- CuNiO(PO4) in C2/m, compare: mixture: RPBE against the same mixture ΔE_RPBE vs. competing-phase mixture 28 meV/atom
- TlCaI3 in R3c: PBE mass density 4.62 g/cm³, ΔE vs. competing phases 30 meV/atom, cohesive energy 2.80 eV per atom
- AlPCl8 in P-4: PBE heat of formation -1.08 eV per atom
- huntite-type gadolinium aluminum borate: r2SCAN mass density 4.33 g/cm³, ΔE vs. competing phases -19 meV/atom, cohesive energy 6.75 eV per atom
- brannerite-type manganese metavanadate in C2/m, double counting: following, kelvin: 600: PBEsol+DMFT at 600 K magnetic-ion character at the poorer band edge in DMFT, set to 0 if gapless or if a wide band determines the gap 1 %
- Zr2Pt2InSb in I-42d: PBE mass density 10.18 g/cm³, ΔE vs. competing phases -121 meV/atom, cohesive energy 5.70 eV per atom
- CaRuRh2B2 in Cmmm: r2SCAN mass density 7.83 g/cm³, ΔE vs. competing phases 12 meV/atom, cohesive energy 5.84 eV per atom, DOS at the Fermi level 0.39 per eV per atom
- Tl2HgO2 in C2/m: r2SCAN+rVV10 heat of formation -0.60 eV per atom
- CuAsF5 in P2_1: r2SCAN heat of formation -2.06 eV per atom
- Ga4SeS5 in P1: a fit to the RPA's screening (on r2SCAN's bands) inverse screening length μ 1.25 Å⁻¹
- Ba4ZrSnO8 in Cmmm: r2SCAN heat of formation -3.00 eV per atom
- TlVF3 in P63/mmc: r2SCAN+rVV10 mass density 6.94 g/cm³, cohesive energy 4.61 eV per atom
- uranium trioxide (UO3) in Fm-3m: r2SCAN mass density 12.30 g/cm³, cohesive energy 6.02 eV per atom; vs expt.: UO3 (γ): density = 8.02 g/cm³
- ScMgPt2 in P4/mmm: r2SCAN mass density 11.48 g/cm³, ΔE vs. competing phases -17 meV/atom, cohesive energy 5.41 eV per atom, DOS at the Fermi level 0.32 per eV per atom
- DyPtAuIn in F-43m: PBE mass density 13.51 g/cm³, ΔE vs. competing phases 47 meV/atom, DOS at the Fermi level 0.47 per eV per atom
- rubidium hexaiodotellurate (Rb2TeI6) in I4/m: HSE06 calculated band gap E_g 1.98 eV; vs expt.: Rb2TeI6 (P4/mnc): optical gap = 1.43 eV (optical)
- Hf3Ga11 in P4/mmm: PBE mass density 8.69 g/cm³, ΔE vs. competing phases 23 meV/atom, cohesive energy 3.74 eV per atom, DOS at the Fermi level 0.36 per eV per atom
- KMgMnSb2 in I-4m2: r2SCAN total magnetic moment per atom 0.80 μB/atom
- L11 CoPt in R-3m: r2SCAN heat of formation -0.05 eV per atom; vs expt.: CoPt (P4/mmm): formation enthalpy = -25 kJ/mol (thermochemical compilation)
- Cs2PdCl4 in P4/mmm: HSE06 V/N 38.8 A^3/atom; vs expt.: volume = 36.76 Å³/atom (diffraction)
- lanthanum nickel carbide (LaNiC2) in Amm2: PBE total magnetic moment per atom 0.00 μB/atom
- YPdSn in P-62m: PBE heat of formation -0.94 eV per atom
- Na4CoO3 in Cc: PBE mass density 2.75 g/cm³, ΔE vs. competing phases 14 meV/atom, cohesive energy 3.53 eV per atom
- NaFe2VN4 in Pmn21: r2SCAN heat of formation -0.47 eV per atom
- Cs2AgMoCl6 in Fm-3m: PBE calculated lowest direct bandgap 0.94 eV
- L12 MgAg3: r2SCAN heat of formation -0.12 eV per atom
- Na2CuV2F14 in P-1: r2SCAN+U+rVV10 total magnetic moment per atom 0.00 μB/atom
- TaAs in I41md: r2SCAN incompressibility 188 GPa
- LiYSn in P-62m: r2SCAN heat of formation -0.76 eV per atom
- YAgSe2 in I4_1md: HSEsol heat of formation -1.40 eV per atom
- KNa2BN2 in I4/mmm: r2SCAN+rVV10 mass density 2.29 g/cm³, cohesive energy 3.86 eV per atom
- TlAc2CuSe4 in Cmcm: HSE06 calculated lowest direct bandgap 2.14 eV